Calculated properties

| Crystal | Symmetry | Case | Functional | Remark | Result | lab value |
|---|---|---|---|---|---|---|
| Cs₄Cu₃Ag | Pmm2 | (001)-plane biaxial strain: +2% | PET-OMat-S (machine-learned potential) | - | lowest Γ-point phonon frequency excluding acoustic modes (imaginary reported as negative) 19.30 cm⁻¹ | - |
| Mg₃BN₃ (magnesium boron nitride) | P4/mmm | - | rMGGAC | doubtful | harmonic mean of the directional hole effective masses 0.840 m_0 | - |
| La₂ZnSi | Amm2 | - | PET-OMAD-S (machine-learned potential) | - | lowest Γ-point phonon frequency excluding acoustic modes (imaginary reported as negative) 90.62 cm⁻¹ | - |
| rhombohedral aluminium carbide | - | - | BLYP | - | cell volume per atom 11.9 Å^3/atom | volume 11.42 Å³/atom (diffraction) |
| Ca₄Ni | Pm3̄m | - | PBEsol | without LO-TO splitting | top zone-centre optical mode 208 cm⁻¹ | - |
| Zn₄Se₃Te | Pmm2 | - | BEEF-vdW | doubtful: it relaxed to a cell whose proportions differ from the given one's by over 8% | ΔH_f -0.49 eV per atom | - |
| GaAl₅P₆ | P4̄m2 | 4 GPa | r2SCAN | doubtful: the differences between the cells may be largely numerical noise or rounding | lowest Γ-point phonon frequency excluding acoustic modes (imaginary reported as negative) 79.08 cm⁻¹ | - |
| HfTiO₄ (hafnium titanate) | I4₁/amd | - | r2SCANh | - | calculated VBM–CBM gap 4.95 eV | HfTiO4 (orthorhombic, Pbcn): optical gap 3.42 eV (film, as deposited, indirect allowed transition, XPS Hf:Ti 0.48:0.52, optical absorption) |
| Sn₂Si₂Ge | R3m | - | PBEsol | - | electronic DOS in a window of about ±0.2 eV centered on the Fermi energy 0.056 states/eV per atom | - |
| ZrPtAg | I4mm | constrained to the TiPtAg lattice | PBEsol | - | lowest Γ-point phonon frequency excluding acoustic modes (imaginary reported as negative) 159.3 cm⁻¹ | - |
| MgCN₂ (magnesium cyanamide) | P6₃/mmc | sheared by +1.5% between the [11̄00] and [112̄0] axes | GLLB-SC | - | calculated minimum direct band gap 6.399 eV | - |
| In4NAs3 | R3m | -2.4% biaxial strain in the (0001) plane | r2SCAN+D4 | - | cell volume per atom 24.0 Å^3/atom | - |
| AgCu₂AlO₄ | I4̄2m | - | r2SCAN+rVV10 | - | total magnetic moment per atom 0.25 μB/atom | - |
| SrAuBi | I4₁md | - | PET-OMat-S (machine-learned potential) | without LO-TO splitting | top zone-centre optical mode 129 cm⁻¹ | - |
| beta-GaS | P63/mmc | started as P63/mmc | rev-vdW-DF2 | - | cell volume per atom 21.8 Å^3/atom | volume 21.57 Å³/atom (diffraction) |
| PdSn2 | Fm-3m | - | r2SCAN | - | bulk modulus 91 GPa | - |
| Y2Ir2Cu | Immm | - | r2SCAN+SOC | - | cell volume per atom 19.5 Å^3/atom | - |
| AcZn2PN4 | I-42m | - | PBEsol | - | lowest Γ-point phonon frequency excluding acoustic modes (imaginary reported as negative) 145.6 cm⁻¹; ε_∞ (isotropic average) 6.773; isotropically averaged refractive index n(λ → ∞) 2.603; optical anisotropy Δn (n_e − n_o) -0.114 | - |
| IrCuAl₂ | P6₃mc | - | PBEsol | without LO-TO splitting | top zone-centre optical mode 385 cm⁻¹ | - |
| BaCaAgAuBi₂ | C2/m | - | r2SCAN | doubtful: it includes the strain energy of another functional's geometry | ΔH_f -0.77 eV per atom | - |
| TiPd₅Si₄ | P4/mmm | - | r2SCAN | - | ΔH_f -0.30 eV per atom | - |
| SnSiS₂Se₂ | C2 | - | PET-OMAD-S (machine-learned potential) | - | ΔH_f -0.42 eV per atom | - |
| Ba₂Ca₃Bi₂O₂ | P4̄m2 | - | PBEsol | - | ΔH_f -1.73 eV per atom | - |
| ZrNbAs₂ | P6̄m2 | - | LDA | - | calculated VBM–CBM gap 0.00 eV | - |
| Ca₂Ag₃ | P3̄m1 | - | LDA | - | calculated VBM–CBM gap 0.00 eV | - |
| LiInZrSe3 | P21/m | - | optB88-vdW | - | calculated minimum direct band gap 0.438 eV | - |
| Cd₅Se₃Te₂ | R3m | uniaxially strained by -0.75% along [0001] | r2SCAN | - | E(ε) − E(0) 0.300 meV/atom; stress along the uniaxial loading direction (positive for tension) -0.410 GPa | - |
| V₃P | Pm3̄n | - | HSE06 | - | Voigt–Reuss–Hill shear modulus 147.7 GPa; E_Hill 367.1 GPa; C11 481.3 GPa; C12 115.8 GPa; C44 128.0 GPa; Poisson's ratio from the Hill-averaged bulk and shear moduli 0.242 | - |
| KLiTl2O2 | Cm | - | MACE-MPA-0 (machine-learned potential) | - | ΔH_f -1.11 eV per atom | - |
| Pb₄CGe₃ | P4̄m2 | (001)-plane biaxial strain: -3% | rev-vdW-DF2 | - | lowest Γ-point phonon frequency excluding acoustic modes (imaginary reported as negative) 18.14 cm⁻¹ | - |
| Ga₂Al₃N₃P₂ | R3m | - | LDA | - | electronic DOS in a window of about ±0.2 eV centered on the Fermi energy 0.105 states/eV per atom | - |
| CsLi₂BiBr₆ | R3̄ | (101̄0)-plane biaxial strain: +1%, cell clamped out of plane | HSE03 | - | calculated minimum direct band gap 4.093 eV | - |